PBE+D3(BJ) run on trigonal Cd2AsI (No. 156), +1.5% [0001]/[1-100] shear strain finished: lowest optical phonon at the zone centre (negative if imaginary) = 26.85 cm⁻¹
CHGNet 0.3.0 (machine-learned potential) run on 2H-SiC (No. 186), (0001) plane strained biaxially by -1.5% finished: lowest optical phonon at the zone centre (negative if imaginary) = 177.7 cm⁻¹
rVV10 run on 2H graphite (C) finished: lowest optical phonon at the zone centre (negative if imaginary) = 40.92 cm⁻¹
Stillinger-Weber (force field) run on Hg2STe (R3m), on the lattice of Cd2STe finished: lowest optical phonon at the zone centre (negative if imaginary) = 45.12 cm⁻¹
MACE-MPA-0 (machine-learned potential) run on cubic YSn2 (No. 227) finished: lowest optical phonon at the zone centre (negative if imaginary) = -64.51 cm⁻¹
r2SCAN meta-GGA run on hexagonal diamond Si (No. 194), under uniaxial strain of +2.4% in the [0001] direction, other dimensions fixed finished: lowest optical phonon at the zone centre (negative if imaginary) = 118.8 cm⁻¹
SevenNet-l3i5 (machine-learned potential) run on orthorhombic PbSnSSe (No. 25), +4.5% [010]/[100] shear strain finished: lowest optical phonon at the zone centre (negative if imaginary) = -28.37 cm⁻¹
DFT-LDA run on tetragonal TlGa2P3 (No. 119) finished: lowest optical phonon at the zone centre (negative if imaginary) = 52.79 cm⁻¹
GGA-PBE run on tetragonal CsInHf2O6 (No. 123), external pressure of 3 GPa finished: lowest optical phonon at the zone centre (negative if imaginary) = -165.7 cm⁻¹
GGA-PBEsol run on CaF2 (Pnma) finished: lowest optical phonon at the zone centre (negative if imaginary) = 84.72 cm⁻¹, mean electronic relative permittivity = 2.480, long-wavelength refractive index (mean over directions) = 1.575; vs experimental value: CaF2 (Fm-3m): electronic permittivity = 2.02 (295 K, infrared reflectivity), refractive index = 1.4338 (polycrystal, at 589 nm, 297 K, hot-pressed, 99.998% dense, spectrometer)
GGA-PBEsol run on cubic Ba2SnRuO6 (No. 225) finished: lowest optical phonon at the zone centre (negative if imaginary) = 52.13 cm⁻¹
GGA-PBE run on double perovskite Ba2MgWO6, ε_[001] = -3%, uniaxial finished: lowest optical phonon at the zone centre (negative if imaginary) = 104.0 cm⁻¹, mean electronic relative permittivity = 4.518, long-wavelength refractive index (mean over directions) = 2.126, birefringence (extraordinary less ordinary index) = -0.009
MACE-MPA-0 (machine-learned potential) run on In2Al3N2As3 (R3m) finished: lowest optical phonon at the zone centre (negative if imaginary) = 32.84 cm⁻¹
PET-OMat-S+D3(BJ) (machine-learned potential) run on trigonal ordered InP0.5As0.5 (No. 156), (0001) plane strained biaxially by +2% finished: lowest optical phonon at the zone centre (negative if imaginary) = 29.78 cm⁻¹
rigid-ion Morse (force field) run on CaZrO3 (P3m1), -1% biaxial strain in the (0001) plane finished: lowest optical phonon at the zone centre (negative if imaginary) = 175.0 cm⁻¹
MACE-MPA-0 (machine-learned potential) run on cubic AgCuPtSn (No. 216) finished: lowest optical phonon at the zone centre (negative if imaginary) = 80.94 cm⁻¹
GGA-PBEsol run on tetragonal ordered InP0.25Sb0.75 (No. 115) finished: lowest optical phonon at the zone centre (negative if imaginary) = 35.62 cm⁻¹
GGA-PBEsol run on tetragonal Cr2Tl (No. 139), under uniaxial strain of +1.5% in the [001] direction, other dimensions fixed finished: lowest optical phonon at the zone centre (negative if imaginary) = 118.2 cm⁻¹
MACE-MPA-0 (machine-learned potential) run on tetragonal AuIn (No. 123), ε_[001] = +2%, uniaxial finished: lowest optical phonon at the zone centre (negative if imaginary) = 52.62 cm⁻¹
MACE-MPA-0 (machine-learned potential) run on tetragonal LaOCl (No. 129) finished: lowest optical phonon at the zone centre (negative if imaginary) = 94.47 cm⁻¹
PET-MAD-S 1.6 (machine-learned potential) run on rhombohedral PtCoOSe (No. 160) finished: lowest optical phonon at the zone centre (negative if imaginary) = 105.1 cm⁻¹
SevenNet-0 (machine-learned potential) run on LiInF2 (P4/mmm) finished: lowest optical phonon at the zone centre (negative if imaginary) = -294.4 cm⁻¹
WC run on MgZnSeTe (Pmm2), +1.5% biaxial strain in the (001) plane finished: lowest optical phonon at the zone centre (negative if imaginary) = 53.94 cm⁻¹
DFT-LDA run on cubic InN, -3% biaxial strain in (001), no Poisson relaxation finished: lowest optical phonon at the zone centre (negative if imaginary) = 506.1 cm⁻¹
MACE-MPA-0 (machine-learned potential) run on rhombohedral BaTiS3 (No. 160) finished: lowest optical phonon at the zone centre (negative if imaginary) = 77.40 cm⁻¹
PBE+D3(BJ) run on beta-GaS (P63/mmc), +1% biaxial strain in the (0001) plane finished: lowest optical phonon at the zone centre (negative if imaginary) = 23.34 cm⁻¹
GGA-PBE run on tetragonal ordered Ge2.5Si0.5N4 (No. 82) finished: lowest optical phonon at the zone centre (negative if imaginary) = 153.5 cm⁻¹, mean electronic relative permittivity = 5.668, long-wavelength refractive index (mean over directions) = 2.381, birefringence (extraordinary less ordinary index) = -0.005
Stillinger-Weber (force field) run on orthorhombic ordered Hg0.5Cd0.5Se0.25S0.25Te0.5 (No. 25) finished: lowest optical phonon at the zone centre (negative if imaginary) = 29.16 cm⁻¹
GGA-PBE run on cubic ordered K2Se0.25S0.75 (No. 221) finished: lowest optical phonon at the zone centre (negative if imaginary) = 64.64 cm⁻¹
GGA-PBE run on Sc2AgSn (F-43m), on the lattice of Li2AgSn finished: lowest optical phonon at the zone centre (negative if imaginary) = 107.8 cm⁻¹
PET-OMAD-S (machine-learned potential) run on monoclinic GeSi2O6 (No. 5), under uniaxial strain of +2% in the [001] direction, other dimensions fixed finished: lowest optical phonon at the zone centre (negative if imaginary) = 118.1 cm⁻¹
r2SCAN meta-GGA run on HfTiO4 (Pmc21) finished: lowest optical phonon at the zone centre (negative if imaginary) = 27.34 cm⁻¹, mean electronic relative permittivity = 3.438, long-wavelength refractive index (mean over directions) = 1.854; vs experimental value: HfTiO4 (orthorhombic, Pbcn): refractive index = 2.08 (film, at 550 nm, as deposited, XPS Hf:Ti 0.48:0.52)